Relaxed structures from a DFT study of Se on O's site in MoO3 (Pnma)

They can include metastable forms and reference structures, such as a clean host or a free molecule. Learned potentials proposed many of the starting structures, and made any amorphous part.

A periodic cell (Mo64O191Se, charge +3, atomic moments summing to 0.9 μB), relaxed in r2SCAN+rVV10:
256
Lattice="0 0 -15.6142 13.7642 0 -7.8071 0 -14.7136 -7.8071" pbc="T T T"
Mo 12.317 -11.951 -27.636
O 10.661 -11.953 -27.454
O 8.166 -13.768 -27.397
O 12.869 -13.796 -27.349
O 12.854 -10.125 -27.339
Mo 8.398 -13.737 -25.682
Mo 8.396 -10.053 -25.681
O 10.05 -13.809 -25.505
O 12.542 -11.971 -25.456
O 10.051 -10.044 -25.536
O 12.548 -8.296 -25.457
O 6.137 -13.758 -25.355
O 7.897 -11.912 -25.366
Mo 5.55 -11.904 -25.07
Mo 12.326 -11.964 -23.73
Mo 12.319 -8.304 -23.733
Mo 12.264 -4.667 -23.73
O 10.667 -11.951 -23.553
O 10.661 -8.274 -23.57
O 10.606 -4.673 -23.579
O 8.199 -13.826 -23.484
O 8.161 -10.06 -23.499
O 8.104 -6.404 -23.503
O 12.865 -13.797 -23.415
O 5.85 -11.905 -23.359
O 12.862 -10.134 -23.418
O 12.849 -6.472 -23.414
O 12.741 -2.817 -23.411
Se 3.632 -14.093 -23.285
Mo 1.031 -13.83 -23.145
Mo 8.396 -13.734 -21.758
Mo 8.39 -10.043 -21.773
Mo 8.328 -6.397 -21.778
Mo 8.316 -2.738 -21.781
O 10.045 -13.818 -21.568
O 10.042 -10.043 -21.608
O 9.98 -6.409 -21.604
O 12.524 -4.626 -21.557
O 9.971 -2.766 -21.619
O 12.493 -0.913 -21.566
O 1.302 -13.806 -21.464
O 6.132 -13.759 -21.494
O 12.55 -11.971 -21.541
O 7.882 -11.916 -21.478
O 5.991 -10.098 -21.458
O 12.547 -8.293 -21.548
O 7.806 -8.239 -21.456
O 5.944 -6.41 -21.468
O 7.766 -4.568 -21.471
O 3.891 -12.089 -21.448
O 1.205 -10.119 -21.381
O 3.779 -8.274 -21.329
Mo 5.54 -11.917 -21.161
Mo 5.431 -8.247 -21.159
Mo 12.317 -11.957 -19.82
Mo 12.329 -8.279 -19.824
Mo 12.325 -4.608 -19.829
Mo 12.311 -0.924 -19.829
O 10.658 -11.945 -19.664
O 10.672 -8.261 -19.655
O 10.67 -4.61 -19.651
O 8.138 -13.781 -19.601
O 8.123 -10.103 -19.602
O 8.089 -6.401 -19.585
O 8.132 -2.773 -19.574
O 10.656 -0.922 -19.639
O 12.851 -13.795 -19.478
O 0.91 -11.979 -19.531
O 12.86 -10.122 -19.51
O 0.927 -8.288 -19.507
O 12.87 -6.439 -19.518
O 12.854 -2.756 -19.534
O 3.084 -13.833 -19.4
O 5.668 -11.959 -19.439
O 3.112 -10.16 -19.411
O 5.656 -8.262 -19.434
O 3.115 -6.45 -19.365
O 5.652 -4.589 -19.407
Mo 1.431 -13.8 -19.165
Mo 1.456 -10.13 -19.218
Mo 1.456 -6.448 -19.204
Mo 8.343 -13.783 -17.867
Mo 8.341 -10.109 -17.873
Mo 8.332 -6.442 -17.863
Mo 8.397 -2.799 -17.86
O 9.995 -13.798 -17.687
O 9.994 -10.097 -17.705
O 9.986 -6.429 -17.714
O 10.049 -2.785 -17.717
O 12.549 -0.915 -17.65
O 5.973 -13.802 -17.567
O 7.804 -11.952 -17.565
O 12.492 -11.94 -17.627
O 5.967 -10.129 -17.564
O 7.794 -8.271 -17.568
O 12.535 -8.257 -17.641
O 12.553 -4.586 -17.647
O 5.867 -2.723 -17.58
O 7.77 -0.923 -17.621
O 1.249 -10.145 -17.491
O 1.228 -6.45 -17.48
O 5.947 -6.442 -17.542
O 7.793 -4.579 -17.533
O 1.162 -2.785 -17.473
O 1.252 -13.799 -17.448
O 3.788 -11.973 -17.418
O 3.768 -8.314 -17.423
O 3.754 -4.646 -17.398
Mo 5.421 -8.308 -17.253
Mo 5.409 -4.645 -17.261
Mo 5.707 -0.913 -17.289
Mo 5.44 -11.965 -17.233
O 3.9 -0.411 -16.928
Mo 12.249 -11.872 -15.912
Mo 12.292 -8.223 -15.92
Mo 12.334 -4.579 -15.922
Mo 12.336 -0.917 -15.924
O 10.634 -8.209 -15.765
O 10.675 -4.584 -15.752
O 8.087 -13.814 -15.698
O 10.592 -11.922 -15.748
O 8.105 -10.11 -15.694
O 8.099 -6.432 -15.688
O 8.136 -2.707 -15.682
O 10.677 -0.933 -15.75
O 12.816 -13.801 -15.634
O 0.914 -11.968 -15.593
O 12.774 -10.076 -15.605
O 0.921 -8.301 -15.607
O 12.863 -6.414 -15.607
O 0.889 -4.626 -15.614
O 12.879 -2.749 -15.611
O 0.759 -1.014 -15.629
O 6.005 -0.949 -15.602
O 5.654 -11.971 -15.509
O 3.114 -10.141 -15.462
O 5.646 -8.29 -15.528
O 3.106 -6.464 -15.465
O 5.664 -4.554 -15.537
O 3.058 -2.725 -15.489
O 3.109 -13.782 -15.42
Mo 1.451 -13.796 -15.259
Mo 1.457 -10.133 -15.29
Mo 1.447 -6.464 -15.302
Mo 1.396 -2.803 -15.309
O 3.95 -0.501 -14.105
Mo 8.334 -13.795 -13.974
Mo 8.34 -10.119 -13.97
Mo 8.338 -6.457 -13.963
Mo 8.376 -2.797 -13.951
O 9.991 -13.8 -13.828
O 12.513 -11.972 -13.758
O 9.995 -10.102 -13.812
O 9.991 -6.439 -13.809
O 10.026 -2.766 -13.801
O 7.804 -11.957 -13.661
O 7.798 -8.273 -13.659
O 12.543 -8.262 -13.748
O 5.944 -6.436 -13.676
O 7.796 -4.578 -13.684
O 12.558 -4.588 -13.741
O 5.886 -2.711 -13.671
O 12.551 -0.912 -13.733
O 5.96 -13.799 -13.62
O 1.244 -10.139 -13.561
O 5.971 -10.118 -13.647
O 1.228 -6.448 -13.578
O 1.188 -2.772 -13.583
O 7.718 -0.919 -13.6
O 1.22 -13.796 -13.533
O 3.782 -11.947 -13.477
O 3.766 -8.308 -13.5
O 3.756 -4.628 -13.531
Mo 5.409 -4.638 -13.37
Mo 5.673 -0.9 -13.405
Mo 5.438 -11.95 -13.334
Mo 5.421 -8.293 -13.349
Mo 12.33 -8.27 -12.022
Mo 12.328 -4.598 -12.018
Mo 12.316 -0.918 -12.013
O 10.672 -8.254 -11.859
O 10.668 -4.601 -11.867
O 10.656 -0.93 -11.857
O 8.138 -10.089 -11.785
O 8.086 -6.398 -11.801
O 8.091 -2.752 -11.813
O 0.918 -11.974 -11.656
O 0.929 -8.279 -11.702
O 12.869 -6.438 -11.713
O 0.93 -4.591 -11.703
O 5.65 -4.574 -11.654
O 12.855 -2.758 -11.702
O 0.883 -0.905 -11.725
O 5.453 -0.852 -11.731
O 3.104 -13.826 -11.569
O 5.687 -11.952 -11.606
O 5.66 -8.252 -11.627
O 3.113 -6.436 -11.563
O 3.101 -2.668 -11.649
O 3.114 -10.142 -11.508
Mo 1.452 -13.798 -11.378
Mo 1.451 -10.112 -11.383
Mo 1.455 -6.433 -11.395
Mo 1.447 -2.745 -11.414
Mo 8.327 -6.404 -10.073
Mo 8.316 -2.747 -10.075
O 9.981 -6.414 -9.927
O 9.969 -2.763 -9.911
O 5.982 -10.084 -9.778
O 7.808 -8.239 -9.762
O 7.77 -4.569 -9.756
O 12.514 -4.632 -9.835
O 5.95 -2.717 -9.787
O 7.764 -0.909 -9.796
O 12.469 -0.946 -9.818
O 1.198 -10.101 -9.665
O 1.235 -6.433 -9.67
O 5.947 -6.403 -9.746
O 1.271 -2.738 -9.686
O 1.316 -13.811 -9.608
O 3.778 -8.261 -9.594
O 3.766 -4.56 -9.635
O 3.788 -0.894 -9.57
O 3.878 -12.104 -9.503
Mo 5.433 -8.238 -9.445
Mo 5.418 -4.564 -9.442
Mo 5.44 -0.904 -9.381
Mo 12.223 -1.016 -8.104
O 8.083 -2.719 -7.892
O 10.566 -0.956 -7.941
O 0.814 -11.904 -7.816
O 0.913 -8.27 -7.8
O 0.93 -4.587 -7.795
O 0.925 -0.915 -7.78
O 3.087 -10.159 -7.66
O 5.675 -8.269 -7.722
O 3.118 -6.42 -7.654
O 5.625 -4.536 -7.716
O 3.12 -2.753 -7.652
O 5.659 -0.914 -7.665
Mo 1.427 -10.11 -7.495
Mo 1.46 -6.434 -7.492
Mo 1.464 -2.757 -7.477
O 1.236 -6.437 -5.768
O 5.95 -2.724 -5.785
O 7.78 -0.908 -5.809
O 3.763 -4.566 -5.673
O 1.257 -2.744 -5.747
O 3.756 -0.913 -5.726
Mo 5.418 -4.579 -5.523
Mo 5.4 -0.902 -5.51
O 0.938 -4.597 -3.893
O 0.894 -0.909 -3.852
O 3.109 -2.681 -3.659
O 5.51 -0.867 -3.738
Mo 1.442 -2.761 -3.573

A periodic cell (Mo64O191Se, charge +6), relaxed in r2SCAN+rVV10:
256
Lattice="0 0 -15.6142 13.7642 0 -7.8071 0 -14.7136 -7.8071" pbc="T T T"
O 12.816 -12.436 -29.295
O 10.749 -11.978 -27.551
Mo 12.402 -11.993 -27.497
O 8.155 -13.794 -27.368
O 12.896 -10.182 -27.444
O 12.938 -13.795 -27.076
Mo 8.376 -13.795 -25.657
Mo 8.404 -10.036 -25.646
O 10.036 -13.797 -25.499
O 12.542 -11.881 -25.46
O 10.061 -10.091 -25.543
O 12.589 -8.354 -25.451
O 6.146 -13.794 -25.385
O 7.744 -11.925 -25.363
Mo 5.688 -11.932 -25.114
Se 3.017 -13.79 -24.499
Mo 12.303 -11.938 -23.7
Mo 12.343 -8.277 -23.723
Mo 12.322 -4.596 -23.692
O 10.649 -11.92 -23.572
O 10.689 -8.263 -23.577
O 8.134 -13.796 -23.519
O 12.812 -13.794 -23.51
O 8.103 -10.122 -23.521
O 8.089 -6.425 -23.494
O 12.87 -6.42 -23.45
O 10.67 -4.583 -23.537
O 5.675 -12.003 -23.409
O 12.863 -10.121 -23.373
O 12.832 -2.686 -23.295
Mo 0.346 -13.792 -22.394
Mo 8.344 -13.795 -21.779
Mo 8.322 -10.097 -21.779
Mo 8.319 -6.429 -21.769
Mo 8.311 -2.763 -21.764
O 10 -13.796 -21.624
O 12.513 -12.012 -21.577
O 9.977 -10.084 -21.621
O 9.975 -6.434 -21.612
O 6.046 -13.795 -21.455
O 7.789 -11.956 -21.493
O 5.964 -10.143 -21.482
O 7.774 -8.28 -21.472
O 12.554 -8.239 -21.539
O 12.584 -4.623 -21.531
O 9.965 -2.779 -21.549
O 12.815 -0.441 -21.486
O 3.84 -12.081 -21.412
O 1.273 -10.25 -21.384
O 3.771 -8.334 -21.357
O 5.933 -6.441 -21.437
O 7.781 -4.603 -21.44
O 1.509 -13.794 -21.152
Mo 5.484 -11.968 -21.11
Mo 5.424 -8.294 -21.149
Mo 5.431 -4.605 -21.12
Mo 12.239 -11.961 -19.852
Mo 12.318 -8.281 -19.818
Mo 12.356 -4.623 -19.805
O 10.584 -11.944 -19.727
O 10.666 -8.256 -19.661
O 10.75 -0.903 -19.741
Mo 12.402 -0.886 -19.692
O 8.133 -13.794 -19.605
O 8.078 -10.127 -19.613
O 12.821 -10.138 -19.569
O 8.102 -6.454 -19.578
O 10.705 -4.624 -19.645
O 12.899 -2.696 -19.636
O 12.766 -13.795 -19.459
O 0.951 -8.299 -19.511
O 12.876 -6.441 -19.462
O 8.104 -2.76 -19.543
O 1.033 -12.003 -19.403
O 5.612 -11.963 -19.391
O 5.622 -8.312 -19.427
O 3.121 -6.456 -19.356
O 5.657 -4.583 -19.386
O 3.167 -10.125 -19.337
O 3.285 -13.794 -19.19
Mo 1.515 -10.12 -19.172
Mo 1.469 -6.452 -19.177
Mo 1.633 -13.795 -19.072
Mo 8.332 -13.795 -17.876
Mo 8.318 -10.124 -17.889
Mo 8.338 -6.479 -17.857
Mo 8.404 -2.84 -17.838
O 9.99 -13.795 -17.679
O 12.349 -11.852 -17.664
O 9.976 -10.081 -17.749
O 9.993 -6.47 -17.697
O 10.06 -2.789 -17.735
O 12.545 -0.996 -17.653
O 7.797 -11.959 -17.565
O 12.557 -8.361 -17.604
O 7.771 -8.293 -17.558
O 5.941 -6.468 -17.553
O 12.59 -4.523 -17.644
O 7.741 -0.951 -17.558
O 5.976 -13.794 -17.535
O 1.259 -10.114 -17.456
O 5.96 -10.139 -17.536
O 1.25 -6.439 -17.452
O 7.801 -4.611 -17.548
O 5.842 -2.729 -17.538
O 3.832 -0.406 -17.471
O 3.758 -8.303 -17.391
O 3.742 -4.662 -17.365
O 1.071 -2.602 -17.437
O 1.316 -13.795 -17.343
O 3.779 -11.972 -17.314
Mo 5.402 -4.684 -17.253
Mo 5.687 -0.944 -17.305
Mo 5.441 -11.966 -17.199
Mo 5.413 -8.319 -17.224
Mo 12.1 -11.872 -15.966
Mo 12.321 -8.277 -15.884
Mo 12.344 -4.598 -15.916
Mo 12.305 -0.938 -15.894
O 12.434 -13.794 -15.79
O 10.69 -4.612 -15.769
O 10.651 -0.957 -15.766
O 8.079 -13.795 -15.696
O 10.463 -11.769 -15.741
O 8.122 -10.116 -15.68
O 10.669 -8.287 -15.732
O 8.088 -6.451 -15.687
O 8.1 -2.753 -15.715
O 0.935 -11.962 -15.571
O 0.929 -8.27 -15.565
O 12.871 -6.456 -15.643
O 0.973 -4.524 -15.56
O 12.865 -2.755 -15.565
O 3.023 -2.539 -15.585
O 5.676 -0.872 -15.6
O 5.7 -11.963 -15.479
O 12.832 -10.188 -15.487
O 5.638 -8.294 -15.502
O 5.677 -4.599 -15.542
O 0.822 -0.62 -15.491
Mo 1.46 -13.792 -15.391
O 3.115 -10.087 -15.438
O 3.12 -6.458 -15.415
O 3.11 -13.789 -15.274
Mo 1.466 -10.095 -15.254
Mo 1.467 -6.424 -15.273
Mo 1.387 -2.688 -15.305
Mo 8.319 -13.795 -13.982
Mo 8.313 -10.112 -13.957
Mo 8.319 -6.447 -13.962
Mo 8.321 -2.779 -13.973
O 9.981 -13.797 -13.843
O 9.975 -6.442 -13.806
O 9.976 -2.793 -13.816
O 12.514 -0.863 -13.77
O 9.966 -10.092 -13.742
O 12.582 -8.253 -13.724
O 7.774 -4.595 -13.666
O 12.555 -4.637 -13.732
O 5.962 -2.733 -13.675
O 7.788 -0.921 -13.684
O 0.971 -13.795 -13.616
O 5.925 -13.794 -13.617
O 7.791 -11.964 -13.627
O 5.995 -10.111 -13.622
O 7.781 -8.273 -13.633
O 1.222 -6.434 -13.553
O 5.933 -6.434 -13.63
O 1.274 -2.625 -13.576
O 3.839 -0.795 -13.602
O 3.787 -11.847 -13.532
O 1.258 -10.144 -13.524
O 3.775 -8.313 -13.466
O 3.77 -4.543 -13.549
Mo 5.437 -11.937 -13.35
Mo 5.431 -8.27 -13.314
Mo 5.423 -4.582 -13.341
Mo 5.483 -0.908 -13.301
O 3.072 -13.797 -11.96
Mo 12.355 -8.254 -11.997
Mo 12.319 -4.595 -12.011
Mo 12.239 -0.916 -12.046
O 10.667 -4.619 -11.856
O 10.584 -0.935 -11.922
Mo 1.424 -13.796 -11.81
O 10.704 -8.252 -11.835
O 8.104 -6.42 -11.771
O 8.076 -2.749 -11.806
O 12.822 -2.739 -11.762
O 0.869 -11.996 -11.683
O 8.105 -10.117 -11.736
O 12.875 -6.435 -11.655
O 0.952 -4.577 -11.704
O 5.616 -11.957 -11.595
O 0.938 -8.3 -11.638
O 5.656 -8.293 -11.58
O 3.12 -6.425 -11.55
O 5.622 -4.564 -11.619
O 1.033 -0.874 -11.595
O 5.611 -0.914 -11.583
O 3.167 -2.753 -11.527
O 3.07 -10.175 -11.395
Mo 1.468 -6.426 -11.37
Mo 1.515 -2.757 -11.363
Mo 1.409 -10.125 -11.347
Mo 8.317 -2.752 -10.082
Mo 8.34 -6.395 -10.05
O 9.995 -6.402 -9.889
O 9.975 -2.795 -9.945
O 12.35 -1.024 -9.86
O 1.598 -13.791 -9.779
O 7.771 -4.582 -9.75
O 12.557 -4.515 -9.797
O 7.796 -0.917 -9.759
O 3.834 -12.463 -9.671
O 5.849 -10.146 -9.732
O 7.805 -8.264 -9.742
O 5.944 -6.408 -9.745
O 5.958 -2.737 -9.728
O 1.07 -10.276 -9.629
O 3.745 -8.213 -9.558
O 1.251 -6.436 -9.644
O 3.759 -4.578 -9.583
O 1.259 -2.762 -9.647
O 3.778 -0.9 -9.504
Mo 5.404 -8.193 -9.446
Mo 5.414 -4.559 -9.415
Mo 5.441 -0.909 -9.391
Mo 12.101 -1.001 -8.161
O 8.121 -2.759 -7.873
O 10.463 -1.106 -7.937
O 3.025 -10.332 -7.778
O 0.974 -8.349 -7.754
O 0.93 -4.605 -7.757
O 0.936 -0.913 -7.764
O 0.824 -12.255 -7.684
O 5.679 -8.278 -7.735
O 5.638 -4.582 -7.694
O 5.703 -0.912 -7.672
O 3.121 -6.416 -7.606
O 3.116 -2.788 -7.633
Mo 1.389 -10.182 -7.499
Mo 1.469 -6.448 -7.465
Mo 1.467 -2.777 -7.446
O 5.994 -2.764 -5.813
O 7.787 -0.911 -5.819
O 1.222 -6.441 -5.745
O 3.775 -4.562 -5.655
O 1.26 -2.73 -5.715
O 3.787 -1.026 -5.731
Mo 5.436 -0.937 -5.543
O 0.869 -0.879 -3.873
O 0.939 -4.577 -3.83
O 5.609 -0.918 -3.787
O 3.072 -2.7 -3.587
Mo 1.411 -2.753 -3.54

A periodic cell (Mo64O191Se, charge +5, atomic moments summing to 0.9 μB), relaxed in r2SCAN+rVV10:
256
Lattice="0 0 -15.6142 13.7642 0 -7.8071 0 -14.7136 -7.8071" pbc="T T T"
O 12.81 -12.43 -29.297
O 10.75 -11.977 -27.546
Mo 12.404 -11.991 -27.498
O 8.15 -13.794 -27.369
O 12.886 -10.179 -27.445
O 12.933 -13.793 -27.08
Mo 8.37 -13.793 -25.657
Mo 8.388 -10.041 -25.645
O 10.028 -13.793 -25.497
O 12.546 -11.879 -25.461
O 10.044 -10.098 -25.536
O 6.137 -13.792 -25.386
O 7.736 -11.927 -25.363
O 12.575 -8.354 -25.45
Mo 5.665 -11.935 -25.113
Se 2.979 -13.797 -24.51
Mo 12.319 -11.94 -23.698
Mo 12.335 -8.278 -23.722
Mo 12.309 -4.598 -23.686
O 10.664 -11.93 -23.564
O 10.679 -8.265 -23.568
O 8.127 -13.794 -23.516
O 12.823 -13.793 -23.511
O 8.093 -10.124 -23.517
O 8.077 -6.423 -23.491
O 10.655 -4.583 -23.533
O 5.674 -12.001 -23.408
O 12.848 -10.115 -23.368
O 12.851 -6.418 -23.446
O 12.818 -2.688 -23.289
Mo 0.342 -13.788 -22.407
Mo 8.334 -13.794 -21.775
Mo 8.313 -10.098 -21.776
Mo 8.308 -6.429 -21.765
Mo 8.302 -2.762 -21.762
O 9.989 -13.794 -21.614
O 12.513 -12.01 -21.571
O 9.967 -10.087 -21.615
O 9.963 -6.435 -21.607
O 9.957 -2.779 -21.554
O 6.036 -13.794 -21.454
O 7.776 -11.955 -21.487
O 5.949 -10.142 -21.481
O 7.764 -8.28 -21.471
O 12.539 -8.236 -21.534
O 12.566 -4.623 -21.529
O 12.806 -0.443 -21.488
O 3.831 -12.083 -21.425
O 1.256 -10.241 -21.399
O 3.757 -8.324 -21.351
O 5.922 -6.44 -21.437
O 7.773 -4.601 -21.439
O 1.5 -13.793 -21.155
Mo 5.472 -11.967 -21.112
Mo 5.409 -8.291 -21.148
Mo 5.419 -4.602 -21.12
Mo 12.249 -11.96 -19.848
Mo 12.312 -8.28 -19.813
Mo 12.347 -4.621 -19.802
O 10.592 -11.948 -19.715
O 10.749 -0.901 -19.735
Mo 12.403 -0.883 -19.694
O 8.118 -13.794 -19.602
O 8.068 -10.126 -19.611
O 12.806 -10.133 -19.559
O 10.658 -8.257 -19.649
O 8.09 -6.452 -19.576
O 10.694 -4.617 -19.636
O 12.887 -2.695 -19.637
O 12.777 -13.793 -19.46
O 0.93 -8.29 -19.516
O 12.857 -6.438 -19.457
O 8.096 -2.759 -19.544
O 1.019 -11.989 -19.397
O 5.593 -11.96 -19.392
O 5.613 -8.308 -19.426
O 5.656 -4.581 -19.387
O 3.158 -10.123 -19.348
O 3.107 -6.449 -19.349
O 3.294 -13.79 -19.199
Mo 1.504 -10.114 -19.178
Mo 1.453 -6.441 -19.173
Mo 1.641 -13.793 -19.101
Mo 8.319 -13.794 -17.873
Mo 8.304 -10.123 -17.886
Mo 8.325 -6.476 -17.854
Mo 8.388 -2.833 -17.838
O 9.975 -13.794 -17.676
O 12.345 -11.853 -17.652
O 9.96 -10.084 -17.742
O 9.979 -6.469 -17.693
O 10.044 -2.779 -17.728
O 12.549 -0.994 -17.654
O 7.78 -11.958 -17.566
O 12.543 -8.359 -17.596
O 7.759 -8.292 -17.557
O 12.575 -4.52 -17.643
O 7.735 -0.946 -17.556
O 5.956 -13.794 -17.536
O 1.259 -10.086 -17.461
O 5.947 -10.136 -17.537
O 5.93 -6.465 -17.55
O 7.79 -4.608 -17.546
O 5.848 -2.727 -17.539
O 3.833 -0.41 -17.479
O 1.322 -13.792 -17.359
O 3.747 -8.299 -17.393
O 1.235 -6.443 -17.445
O 3.735 -4.65 -17.376
O 1.064 -2.617 -17.423
O 3.764 -11.96 -17.315
Mo 5.392 -4.677 -17.254
Mo 5.668 -0.94 -17.306
Mo 5.426 -11.964 -17.2
Mo 5.4 -8.316 -17.223
Mo 12.091 -11.867 -15.956
Mo 12.309 -8.274 -15.879
Mo 12.335 -4.594 -15.915
Mo 12.32 -0.934 -15.893
O 12.426 -13.791 -15.781
O 10.679 -4.608 -15.761
O 10.664 -0.945 -15.76
O 8.065 -13.793 -15.696
O 10.451 -11.77 -15.739
O 8.105 -10.116 -15.678
O 10.655 -8.285 -15.726
O 8.078 -6.45 -15.684
O 8.093 -2.75 -15.71
O 0.924 -11.921 -15.55
O 0.897 -8.264 -15.564
O 12.851 -6.454 -15.638
O 0.96 -4.536 -15.553
O 12.849 -2.758 -15.561
O 3.026 -2.553 -15.581
O 5.67 -0.87 -15.601
Mo 1.509 -13.793 -15.456
O 5.692 -11.961 -15.481
O 12.816 -10.184 -15.481
O 5.624 -8.293 -15.5
O 5.658 -4.596 -15.541
O 0.816 -0.615 -15.492
O 3.108 -10.088 -15.43
O 3.108 -6.47 -15.414
O 3.154 -13.792 -15.3
Mo 1.453 -6.443 -15.268
Mo 1.386 -2.705 -15.322
Mo 1.456 -10.111 -15.245
Mo 8.309 -13.794 -13.981
Mo 8.303 -10.111 -13.955
Mo 8.309 -6.445 -13.958
Mo 8.314 -2.776 -13.969
O 9.971 -13.795 -13.844
O 9.964 -6.439 -13.8
O 9.967 -2.787 -13.809
O 12.512 -0.862 -13.764
O 9.957 -10.092 -13.746
O 12.565 -8.249 -13.721
O 7.764 -4.593 -13.664
O 12.538 -4.636 -13.727
O 5.949 -2.732 -13.676
O 7.777 -0.92 -13.68
O 1.004 -13.793 -13.635
O 5.918 -13.793 -13.619
O 7.782 -11.963 -13.626
O 5.985 -10.111 -13.623
O 7.773 -8.272 -13.632
O 5.922 -6.433 -13.63
O 1.257 -2.632 -13.59
O 3.83 -0.791 -13.611
O 3.778 -11.845 -13.533
O 1.256 -10.103 -13.505
O 3.764 -8.312 -13.453
O 1.211 -6.444 -13.546
O 3.757 -4.549 -13.546
Mo 5.426 -11.937 -13.351
Mo 5.419 -8.271 -13.314
Mo 5.409 -4.583 -13.341
Mo 5.472 -0.907 -13.303
O 3.08 -13.79 -11.962
Mo 12.347 -8.252 -11.994
Mo 12.312 -4.593 -12.007
Mo 12.249 -0.913 -12.042
Mo 1.425 -13.793 -11.88
O 10.592 -0.927 -11.908
O 10.693 -8.256 -11.827
O 8.091 -6.422 -11.769
O 10.658 -4.616 -11.842
O 8.068 -2.748 -11.804
O 12.807 -2.74 -11.752
O 0.85 -11.971 -11.677
O 8.097 -10.114 -11.738
O 0.93 -4.583 -11.709
O 5.609 -11.956 -11.597
O 0.913 -8.294 -11.617
O 5.656 -8.292 -11.581
O 12.857 -6.435 -11.649
O 5.611 -4.566 -11.618
O 1.022 -0.884 -11.589
O 5.596 -0.915 -11.584
O 3.106 -6.426 -11.544
O 3.159 -2.755 -11.538
O 3.062 -10.194 -11.395
Mo 1.4 -10.141 -11.351
Mo 1.452 -6.433 -11.365
Mo 1.504 -2.759 -11.37
Mo 8.303 -2.751 -10.079
Mo 8.324 -6.398 -10.047
O 9.979 -6.403 -9.884
O 9.959 -2.79 -9.936
O 1.585 -13.797 -9.789
O 12.543 -4.514 -9.789
O 12.348 -1.018 -9.846
O 7.779 -0.916 -9.758
O 3.83 -12.463 -9.664
O 5.849 -10.147 -9.733
O 7.791 -8.265 -9.739
O 5.931 -6.41 -9.742
O 7.758 -4.582 -9.749
O 1.258 -2.788 -9.653
O 5.945 -2.739 -9.728
O 1.065 -10.256 -9.615
O 3.735 -8.22 -9.572
O 1.236 -6.428 -9.638
O 3.746 -4.581 -9.585
O 3.764 -0.911 -9.51
Mo 5.393 -8.198 -9.447
Mo 5.4 -4.56 -9.415
Mo 5.425 -0.91 -9.393
Mo 12.097 -1.003 -8.15
O 8.104 -2.757 -7.871
O 10.456 -1.102 -7.932
O 3.031 -10.306 -7.771
O 0.899 -4.609 -7.755
O 0.827 -12.256 -7.687
O 0.956 -8.335 -7.747
O 5.657 -8.279 -7.734
O 5.623 -4.582 -7.692
O 0.924 -0.951 -7.745
O 5.689 -0.912 -7.673
O 3.109 -6.406 -7.605
O 3.109 -2.782 -7.625
Mo 1.389 -10.165 -7.517
Mo 1.453 -6.429 -7.461
Mo 1.457 -2.761 -7.44
O 5.984 -2.762 -5.816
O 7.78 -0.91 -5.819
O 1.211 -6.429 -5.739
O 1.257 -2.768 -5.7
O 3.777 -1.026 -5.724
O 3.764 -4.56 -5.644
Mo 5.426 -0.935 -5.544
O 0.851 -0.902 -3.872
O 0.913 -4.579 -3.811
O 5.612 -0.919 -3.789
O 3.062 -2.68 -3.587
Mo 1.4 -2.732 -3.544
